Calculated properties

1. β-TeO2 (Pbca), +0.8% uniaxial strain along [001]: r2SCAN+D3(BJ) volume 15 Å³/atom [observed: unstrained TeO2 (Pbca): volume = 15.36 Å³/atom (diffraction)]
2. MnRu3Al2 (P4/mmm, tetragonal): N12 (remark: not the ground state) density of states within about 0.2 eV of the Fermi level 0.656 states/eV per atom, spin polarisation near the Fermi level 26.34 %, largest spin moment on one atom 2.331 μB, orbital moment of the most magnetic element 0.031 μB
3. Ag3CuS2 (I41/a), +1.6% biaxial strain in the (001) plane, other dimensions held: DFT (r2SCAN) calculated band gap 1.4 eV [observed: unstrained Ag3CuS2 (room-temperature tetragonal, I41/amd): band gap = 1.05 eV (powder, 300 K, diffuse reflectance)]
4. Sn5SSe3Te (I4mm, tetragonal), -2% uniaxial strain parallel to [001]: SOGGA11 energy relative to the unstrained cell 6.682 meV/atom, uniaxial stress, positive in tension -3.900 GPa
5. SnPdTe3Se (P3m1, trigonal): PET-OMAD-S (machine-learned potential) bulk modulus 62 GPa
6. PuIn2 (Cmmm), +2.25% biaxial strain in the (100) plane: DFT-PBEsol (remark: not the ground state) lattice constant a 4.985 Å, lattice constant b 9.017 Å, lattice constant c 3.222 Å, density 10.86 g/cm³, mean distance to the nearest neighbour 3.013 Å, shortest distance from Pu to its first shell of neighbours 3.222 Å
7. In2PAs (P-6m2): DFT-PBEsol volume 22 Å³/atom
8. TaSSe, sheet: DFT (r2SCAN) (remark: without LO-TO splitting) highest zone-center phonon 366 cm-1